First-principles data

1. CuAu-ordered GaAlN2, -1% [001] uniaxial strain: PBEsol frequency of the lowest Γ-point optical mode (negative values denote imaginary frequencies) 254.4 1/cm, average high-frequency dielectric constant 5.202; vs experiment: Al0.5Ga0.5N (alloy, P63mc): electronic permittivity = 4.4 (film, in the basal plane, infrared ellipsometry)
2. cubic gallium phosphide, +2% biaxial strain parallel to (110): PW91 frequency of the lowest Γ-point optical mode (negative values denote imaginary frequencies) 333.1 1/cm
3. tetragonal tungsten disilicide (No. 139), +2% [001] uniaxial strain: PBEsol frequency of the lowest Γ-point optical mode (negative values denote imaginary frequencies) 262.2 1/cm
4. PbAl2ZrO6 (No. 155): SevenNet-l3i5 (machine-learned potential) frequency of the lowest Γ-point optical mode (negative values denote imaginary frequencies) -227.9 1/cm
5. RbBiO2 (C2/c): AM05 frequency of the lowest Γ-point optical mode (negative values denote imaginary frequencies) 60.71 1/cm
6. BaSrAl8 (Cmmm), -0.8% uniaxial strain along [100]: SevenNet-0 (machine-learned potential) frequency of the lowest Γ-point optical mode (negative values denote imaginary frequencies) 37.60 1/cm
7. chalcopyrite zinc germanium arsenide, -3% [001] uniaxial strain: CHGNet 0.3.0 (machine-learned potential) frequency of the lowest Γ-point optical mode (negative values denote imaginary frequencies) -38.24 1/cm
8. Ba3ZrHf2O9 (No. 123): LDA frequency of the lowest Γ-point optical mode (negative values denote imaginary frequencies) 68.68 1/cm